Computed values

D022 ZrAl3 (I4/mmm) / OFR2 / volume: 17.3 A^3/atom
Hf3RuCd2 (P4/mmm, no. 123) / vdW-DF / volume: 20.5 A^3/atom
Tl2ZrBr6 (R-3, no. 148) / r2SCAN+rVV10 / volume: 31.7 A^3/atom
NiRhCo8 (P4/m) / SevenNet-0 (machine-learned potential) / volume: 11.2 A^3/atom
V2Al (I4/mmm, no. 139) / TPSS / volume: 14.0 A^3/atom
Si5C (I-4m2) / r²SCAN / volume: 16.5 A^3/atom
K2TlAsF6 (R3, no. 146) / r²SCAN / volume: 18.6 A^3/atom
NaRhS2 (P-3m1, no. 164) / WC / volume: 17.7 A^3/atom
Nb3Ru (P4/mmm, no. 123) / GGA-PBEsol / volume: 16.4 A^3/atom
Ca3AlAsO3 (P63/mmc, no. 194) / GGA-PBEsol / volume: 19.3 A^3/atom
LiCa3Ru2Ga6 (R3m, no. 160) / GGA-PBEsol / volume: 17.9 A^3/atom
LiC2O2 (C2/m, no. 12) / r²SCAN / volume: 11.0 A^3/atom
CuNCO (Cmcm) / r2SCAN+D3(BJ) (remark: doubtful) / volume: 12.6 A^3/atom
stannite copper zinc germanium selenide (I-42m, no. 121) / HSE / volume: 22.1 A^3/atom; vs observed: volume 21.73 Å³/atom (diffraction)
MnAl2 (P6/mmm, no. 191) / r²SCAN (remark: not the ground state) / volume: 15.1 A^3/atom
MgIn2Se4 (magnesium indium selenide) (I-42m, no. 121), (110) plane strained biaxially by +0.8% / HISS / volume: 28.7 A^3/atom
Mg8SeTe7 (P3m1, no. 156) / PET-OMat-S (machine-learned potential) / volume: 33.5 A^3/atom
LaSn3P4 (Pm-3m, no. 221) / PET-OMAD-S (machine-learned potential) / volume: 23.0 A^3/atom
Al3BN2Sb2 (P3m1) / optB86b-vdW / volume: 16.5 A^3/atom
Pt3Cu (I4/mmm, no. 139) / HSE / volume: 14.4 A^3/atom
TiMg (P4/nmm, no. 129) / GGA-PBEsol / volume: 19.0 A^3/atom
CsRb3S2 (P-4m2, no. 115) / Hartree-Fock / volume: 45.7 A^3/atom
KAgF6 (R-3m, no. 166) / r²SCAN (remark: doubtful: two programs disagree under PBEsol) / volume: 14.9 A^3/atom
YAuS2 (P2/m, no. 10) / HISS / volume: 23.6 A^3/atom
chalcopyrite CdSnSb2, (100) plane strained biaxially by +2.4% / GGA-PBEsol / volume: 34.9 A^3/atom
Mg2TiO4 (P-3m1) / r2SCAN+rVV10 / volume: 11.2 A^3/atom
Zr2GaSb3 (P-4m2, no. 115) / HISS / volume: 22.1 A^3/atom
Hf4GaPb (I422, no. 97) / GGA-PBEsol / volume: 20.8 A^3/atom
RbAuSeTe2 (C2/c, no. 15) / GGA-PBEsol / volume: 33.1 A^3/atom
Sc2YAlN4 (P4mm, no. 99) / HISS / volume: 11.6 A^3/atom
TaNb5In2 (I4/mmm, no. 139) / GGA-PBEsol / volume: 18.4 A^3/atom
BaSrZnAl (R3m, no. 160) / DFT-LDA / volume: 33.6 A^3/atom